Computed values

Cs$_2$GeOSe$_2$ (C2/m)
functional: HSE06
calculated band gap: 3.4 eV

AgAlI$_4$ (Cmcm)
functional: HSE06
calculated band gap: 2.7 eV

Ca2Pt (Fm-3m)
functional: r2SCAN+rVV10
calculated band gap: 0.0 eV

RbBaIrH$_6$ (F-43m)
functional: DD-r2SCANH with spin-orbit coupling
calculated band gap: 5.2 eV

CsRbAuF (Cmcm)
functional: r2SCAN+rVV10
calculated band gap: 2.4 eV

Sr$_2$BiNbO$_6$ (R3)
functional: r2SCAN
calculated band gap: 3.4 eV

SrBr$_2$O$_4$ (Fddd)
functional: HSE06
calculated band gap: 3.3 eV

PbGeO$_3$ (lead metagermanate) (P4mm)
functional: HSE06
calculated band gap: 1.3 eV
experiment: PbGeO3 (phase not stated): optical gap = 3.94 eV (powder, nanostructure, flower-like microstructures of nanorods 100-300 nm wide, optical absorption edge)

ScCl3 (R-3)
functional: rev-vdW-DF2
calculated band gap: 3.6 eV

Zn3GeP2S2 (Pmc21)
functional: HSE06
calculated band gap: 1.5 eV

BaMn$_2$Sb$_2$ (P-3m1)
functional: HSE06
calculated band gap: 0.8 eV
experiment: BaMn2Sb2 (tetragonal ThCr2Si2-type, I4/mmm): band gap = 0.41 eV (four-probe electrical resistivity)

TaNbO5 (I4/mmm)
functional: r2SCAN
calculated band gap: 1.8 eV

TiNF (titanium nitride fluoride) (I4$_1$md)
functional: HSE06
calculated band gap: 3.0 eV

Pb$_2$In$_2$Te$_3$ (R-3m)
functional: HSE06
calculated band gap: 0.0 eV

RbKF$_6$ (I422)
functional: G0W0 with spin-orbit coupling
calculated band gap: 6.8 eV

ScOBr (scandium oxide bromide) (Pmmn)
functional: GW (G0W0@r2SCAN)
calculated band gap: 6.3 eV

monoclinic CeCl2F6 (Cm)
functional: HSE06
calculated band gap: 2.3 eV

NaGaH$_4$ (sodium tetrahydridogallate) (Cmcm)
functional: r2SCAN+rVV10
calculated band gap: 5.3 eV

calcium monoaluminate-II
functional: HSE06
calculated band gap: 6.2 eV

Li2MgSbH (P4/mmm)
functional: HSE06
calculated band gap: 0.0 eV

BaB$_2$Se$_6$ (Cmce)
functional: r2SCAN+rVV10
calculated band gap: 2.0 eV

Ca$_2$MgAsI$_3$ (P3m1)
functional: HSE06+D3
calculated band gap: 1.9 eV

Sr$_3$O$_2$(O$_2$) (C2/m)
functional: DD-r2SCANH with spin-orbit coupling
calculated band gap: 6.4 eV

KTlO (R3m)
functional: HSE06
calculated band gap: 2.1 eV